Q: What does MACE-MPA-0 (machine-learned potential) give for ordered W0.75Mo0.25HfSi2 (Pm) (remark: doubtful: it relaxed to a cell whose proportions differ from the given one's by over 8%; without LO-TO splitting)?
A: The ω_max(Γ) is 445 1/cm.

Q: What does GFN1-xTB (tight binding) give for ordered InP0.5As0.5 (P3m1) (uniaxial strain ∥ [0001]: -1.5%) (remark: without LO-TO splitting)?
A: The ω_max(Γ) is 331 1/cm.

Task: estimate the PBEsol result for O4 Ta1 Y1 (Cmmm) (remark: without LO-TO splitting).
Answer: ω_max(Γ) 803 1/cm
Experimentally, O4 Ta1 Y1 (C2/c) has a highest zone-centre phonon of 825 cm⁻¹ (powder, Raman at room temperature).

Task: estimate the PBEsol result for As3 Ga2 In1 (I-4m2) (under biaxial strain of +1.2% in the (001) plane) (remark: without LO-TO splitting).
Answer: ω_max(Γ) 245 1/cm

Task: estimate the PBE result for ordered HgS0.5Se0.5 (P-4m2) (+1% equibiaxial strain in (001), other strain components zero) (remark: without LO-TO splitting).
Answer: ω_max(Γ) 201 1/cm

Q: What does SevenNet-l3i5+D3(BJ) (machine-learned potential) give for half-Heusler ScPdSb (under biaxial strain of +0.75% in the (110) plane) (remark: without LO-TO splitting)?
A: The ω_max(Γ) is 219 1/cm.

Q: What does r²SCAN give for Si (P6_3/mmc) (remark: without LO-TO splitting)?
A: The ω_max(Γ) is 261 1/cm.
As measured, Si (diamond cubic, Fd-3m) has a highest zone-centre phonon of 520 cm⁻¹ (single crystal, micro-Raman).

Task: estimate the PBEsol result for Mn1 Zn3 (Pm-3m) (remark: not the ground state; without LO-TO splitting).
Answer: ω_max(Γ) 246 1/cm

Task: estimate the MACE-MPA-0 (machine-learned potential) result for HfZrNb2O8 (Pm) (remark: without LO-TO splitting).
Answer: ω_max(Γ) 573 1/cm

Task: estimate the PW91 result for Cl1 K1 (at 4 GPa) (remark: without LO-TO splitting).
Answer: ω_max(Γ) 184 1/cm
When Cl1 K1 (Fm-3m) at ambient pressure is measured, the highest zone-centre phonon is 145.4 cm⁻¹.

Task: estimate the PBEsol result for Cd1 O3 Zn2 (P6_3mc) (uniaxial strain ∥ [0001]: +2.4%) (remark: without LO-TO splitting).
Answer: ω_max(Γ) 555 1/cm

Q: What does PET-OMat-S (machine-learned potential) give for Au1 In3 Ni2 (Cmmm) (remark: without LO-TO splitting)?
A: The ω_max(Γ) is 211 1/cm.

Q: What does PET-OMat-S (machine-learned potential) give for As2 Cs1 Fe1 Ni1 (I-4m2) (remark: without LO-TO splitting)?
A: The ω_max(Γ) is 285 1/cm.

Task: estimate the MACE-MPA-0 (machine-learned potential) result for ordered In0.6Al0.2Ga0.2P (Cm) (remark: without LO-TO splitting).
Answer: ω_max(Γ) 402 1/cm

Q: What does PET-OMat-S (machine-learned potential) give for Cd1 Pb1 S1 Se1 (R3m) (remark: without LO-TO splitting)?
A: The ω_max(Γ) is 217 1/cm.

Q: What does LDA give for ordered GaP0.5Sb0.5 (P-4m2) (remark: without LO-TO splitting)?
A: The ω_max(Γ) is 338 1/cm.

Task: estimate the PBE result for corundum-type In2O3 (under biaxial strain of -2% in the (0001) plane) (remark: without LO-TO splitting).
Answer: ω_max(Γ) 590 1/cm
Measurements on unstrained In2O3 (R-3c) find a highest zone-centre phonon of 590.3 cm⁻¹ (powder, room-temperature Raman scattering).

Task: estimate the PET-OMAD-S (machine-learned potential) result for Cu3Au-type PdCu3 (under biaxial strain of +1% in the (111) plane) (remark: without LO-TO splitting).
Answer: ω_max(Γ) 243 1/cm

Task: estimate the SevenNet-l3i5+D3(BJ) (machine-learned potential) result for Hf2 O12 Si3 Zr1 (P1) (remark: without LO-TO splitting).
Answer: ω_max(Γ) 1052 1/cm

Q: What does EAM (force field) give for Mo1 Ti1 (Cmmm) (under +3.6% shear between [100] and [010]) (remark: doubtful: it relaxed to a cell whose proportions differ from the given one's by over 8%; without LO-TO splitting)?
A: The ω_max(Γ) is 294 1/cm.

Q: What does PW91 give for O1 Zn1 (uniaxial strain ∥ [1-100]: +2%, transverse dimensions constant) (remark: without LO-TO splitting)?
A: The ω_max(Γ) is 512 1/cm.
Measurements on unstrained O1 Zn1 (P63mc) find a highest zone-centre phonon of 551.7 cm⁻¹ (single crystal, 10 K, inelastic neutron scattering).

Task: estimate the MACE-MPA-0 (machine-learned potential) result for Hf3Ti3NiAl2 (Amm2) (remark: without LO-TO splitting).
Answer: ω_max(Γ) 280 1/cm

Q: What does PBE give for ordered Sc0.5In0.5N (Pmmn) (remark: without LO-TO splitting)?
A: The ω_max(Γ) is 550 1/cm.

Task: estimate the LDA result for In2SeS (R3m) (-1.5% uniaxial strain along [0001]) (remark: without LO-TO splitting).
Answer: ω_max(Γ) 269 1/cm

Q: What does PBE give for ordered Sn0.5Ge0.5Se2 (P-42_1m) (remark: without LO-TO splitting)?
A: The ω_max(Γ) is 194 1/cm.

Q: What does MACE-MPA-0 (machine-learned potential) give for O3 Sc1 Y1 (I4/mcm) (remark: without LO-TO splitting)?
A: The ω_max(Γ) is 789 1/cm.

Task: estimate the PET-OMat-S (machine-learned potential) result for Sc2InBN4 (Cmmm) (remark: without LO-TO splitting).
Answer: ω_max(Γ) 680 1/cm

Task: estimate the SevenNet-0 (machine-learned potential) result for Al6 Ba1 Hf1 Ni4 (P6/mmm) (remark: without LO-TO splitting).
Answer: ω_max(Γ) 477 1/cm

Q: What does PBE give for In2GaSb2As (Imm2) (remark: without LO-TO splitting)?
A: The ω_max(Γ) is 220 1/cm.

Q: What does MACE-MPA-0 (machine-learned potential) give for Al1 As3 Ga6 P4 (R3m) (remark: without LO-TO splitting)?
A: The ω_max(Γ) is 420 1/cm.

Task: estimate the PBEsol result for O4 W1 Zn1 (P2/c) (uniaxial strain ∥ [100]: +1.5%, transverse dimensions constant) (remark: without LO-TO splitting).
Answer: ω_max(Γ) 867 1/cm
When unstrained O4 W1 Zn1 (wolframite, monoclinic, P2/c) is measured, the highest zone-centre phonon is 908 cm⁻¹ (powder, 300 K, Raman scattering).

Q: What does PET-OMAD-S (machine-learned potential) give for ordered Hf0.5Zr0.5Mo2N3 (P312) (remark: without LO-TO splitting)?
A: The ω_max(Γ) is 583 1/cm.